{"compound": "V2B", "space_group": "I4/m", "method": "DFT (r2SCAN)", "cell volume per atom [Å³/atom]": 10.4}
{"compound": "Tl2P2S6", "space_group": "Immm", "system": "temperature: 600, carriers: holes, doping: 19", "method": "AMSET, without screening, in r2SCAN with spin-orbit coupling", "p-type carrier mobility at 600 K computed with AMSET [cm²/(V s)]": 1, "p-type Seebeck coefficient S (10¹⁹ cm⁻³, 600 K, AMSET) [μV K⁻¹]": 548, "(S²σ)_max for hole doping (AMSET, T = 600 K) [μW/(cm K²)]": 3.0}
{"compound": "Zr6N", "space_group": "P-31m", "method": "DFT (r2SCAN)", "cell volume per atom [Å³/atom]": 20.7}
{"compound": "chalcopyrite ZnGeSb₂(112) slab", "method": "DFT (PBEsol)", "surface energy per unit area [J/m²]": 0.57}
{"compound": "trigonal DyFe₂Al", "space_group": "P3̄m1", "method": "DFT (r2SCAN)", "cell volume per atom [Å³/atom]": 16.7}
{"compound": "paraelectric tin thiohypodiphosphate", "method": "r2SCAN+rVV10", "cell volume per atom [Å³/atom]": 23.0, "measured": "volume = 22.66 Å³/atom (diffraction)"}
{"compound": "Y2O2(O2)", "space_group": "C2/m", "system": "(001) surface", "method": "DFT (r2SCAN)", "surface energy per unit area [J/m²]": 1.06}
{"compound": "LiVO3", "space_group": "R-3", "method": "DFT (r2SCAN)", "cell volume per atom [Å³/atom]": 9.7}